First-principles data

[PBE+D3(BJ)] B1 AlN (110), film thickness 8.6 Å: electron affinity (EA) = 3.48 eV; vs observed: AlN (P63mc): electron affinity 1.9 eV
[PBE+D3(BJ)] tetragonal indium gallium phosphide (In₂GaP₃) [I4̄m2], (100) slab, film thickness 6.1 Å: electron affinity (EA) = 4.66 eV
[MACE-MPA-0+D3(BJ) (machine-learned potential)] Ga2TeSe [P3m1]: second-order elastic constant C44 = 13.95 GPa, Poisson's ratio (Hill) = 0.246
[PBE+D3(BJ)] rhombohedral BiSbTeSe₂ [R3m]: D_calc = 7.089 g/cc, average distance from each atom to its closest neighbor = 2.945 Å, a = 4.168 Å, cell parameter along the c axis = 28.79 Å, average distance from Te to its 3 nearest neighbors = 2.970 Å, average distance from Se to its 3 nearest neighbors = 2.952 Å; vs observed: a = 4.16, c = 29.41 Å (powder XRD of crushed crystals)